First-principles data

Task: estimate the r²SCAN result for Nb5MoC3B3 in P3m1.
Answer: density 7.527 g/cm³, mean distance to the nearest neighbour 2.208 Å, lattice constant a 3.259 Å, lattice constant c 15.08 Å and mean distance from the B site to its 6 nearest neighbours 2.240 Å

Task: estimate the GGA-PBE result for Pd3AuCuSn intermetallic in P3m1.
Answer: density 11.94 g/cm³, mean distance to the nearest neighbour 2.699 Å, lattice constant a 4.485 Å, lattice constant c 5.576 Å and mean distance from the Cu site to its 11 nearest neighbours 2.838 Å

Experiment gives NaNbO3 (lueshite, Pbcm) a density of 4.44 g/cm³.
Q: What does DFT-LDA give for NaNbO3 (sodium niobate) in Pnma?
A: The density is 4.806 g/cm³, the mean distance to the nearest neighbour is 2.040 Å, the lattice constant a is 5.473 Å, the lattice constant b is 7.685 Å, the lattice constant c is 5.385 Å and the shortest distance from Nb to another atom is 1.968 Å.

Q: What does GGA-PBEsol give for Nb2RuFe in P4/mmm?
A: The density is 9.637 g/cm³, the mean distance to the nearest neighbour is 2.658 Å, the lattice constant a is 3.074 Å, the lattice constant c is 6.248 Å and the mean distance from the Nb site to its 14 nearest neighbours is 2.855 Å.

Q: What does GGA-PBEsol give for ordered PtGe0.25Si0.75 in R3m?
A: The density is 12.96 g/cm³, the mean distance to the nearest neighbour is 2.492 Å, the lattice constant a is 6.957 Å, the lattice constant c is 8.594 Å and the mean distance from the Pt site to its 13 nearest neighbours is 2.938 Å.

Task: estimate the GGA-PBEsol result for AuSbO2 in P3m1.
Answer: density 8.951 g/cm³, mean distance to the nearest neighbour 2.129 Å, lattice constant a 3.831 Å, lattice constant c 5.118 Å and mean distance from the Sb site to its 4 nearest neighbours 2.152 Å

In the lab, YAlO3 (Pnma) shows a density of 5.35 g/cm³ (perovskite, from unit-cell volume) and a = 5.329, b = 7.37, c = 5.178 Å (single crystal, single-crystal X-ray diffraction, on the paper's own axes).
Task: estimate the r²SCAN result for orthorhombic yttrium orthoaluminate.
Answer: density 5.353 g/cm³, mean distance to the nearest neighbour 1.972 Å, lattice constant a 5.322 Å, lattice constant b 7.376 Å, lattice constant c 5.180 Å and shortest distance from Al to another atom 1.897 Å

Q: What does GGA-PBEsol give for antiperovskite MgCNi3 ((001) plane strained biaxially by -1.6%)?
A: The density is 6.706 g/cm³, the mean distance to the nearest neighbour is 2.021 Å, the shortest distance from Ni to its first shell of neighbours is 1.857 Å, the longest distance from Ni to its first shell of neighbours is 1.907 Å and the strain normal to the (001) plane is 1.066 %.

Task: estimate the GGA-PBEsol result for ordered Ga0.375Al0.625N in P3m1 (P3m1-type order, 25% pairs of dissimilar atoms).
Answer: density 4.382 g/cm³, mean distance to the nearest neighbour 1.907 Å, lattice constant a 3.138 Å and lattice constant c 20.26 Å

Q: What does GGA-PBEsol give for Mn2PCl in P3m1 (remark: not the ground state)?
A: The density is 4.535 g/cm³, the mean distance to the nearest neighbour is 2.251 Å, the lattice constant a is 3.159 Å, the lattice constant c is 7.472 Å and the mean distance from the Cl site to its 4 nearest neighbours is 2.414 Å.

Q: What does r²SCAN give for Ca2ZrHfO6 (calcium zirconium hafnium oxide) in Fm-3m?
A: The density is 5.404 g/cm³, the mean distance to the nearest neighbour is 2.209 Å, the lattice constant a is 8.183 Å and the mean distance from the Ca site to its 12 nearest neighbours is 2.893 Å.

Q: What does GGA-PBEsol give for CoVAsO6 in Cc?
A: The density is 4.047 g/cm³, the mean distance to the nearest neighbour is 1.722 Å, the lattice constant a is 10.00 Å, the lattice constant b is 8.908 Å, the lattice constant c is 5.503 Å and the β of the conventional cell is 109.9 °.

Measurements on Nb2O5 (phase not stated) find a density of 4.55 g/cm³.
Task: estimate the GGA-PBEsol result for Nb2O5 (niobium pentoxide) in I4/mmm.
Answer: density 3.365 g/cm³, mean distance to the nearest neighbour 1.904 Å, lattice constant a 5.226 Å, lattice constant c 9.607 Å and mean distance from the Nb site to its 5 nearest neighbours 1.912 Å

Q: What does GGA-PBEsol give for FeCoPdIr in Pmmm?
A: The density is 13.48 g/cm³, the mean distance to the nearest neighbour is 2.606 Å, the lattice constant a is 3.617 Å, the lattice constant b is 3.751 Å, the lattice constant c is 3.754 Å and the mean distance from the Ir site to its 12 nearest neighbours is 2.622 Å.

Task: estimate the GGA-PBE result for Ta4NbMoC2N4 in P3m1.
Answer: density 12.52 g/cm³, mean distance to the nearest neighbour 2.217 Å, lattice constant a 2.966 Å, lattice constant c 17.29 Å and mean distance from the Mo site to its 6 nearest neighbours 2.199 Å

Task: estimate the PBE+D3(BJ) result for WZrS2Te2 in P-6m2.
Answer: density 7.260 g/cm³, mean distance to the nearest neighbour 2.650 Å, lattice constant a 3.521 Å, lattice constant c 12.66 Å and mean distance from the Zr site to its 6 nearest neighbours 2.571 Å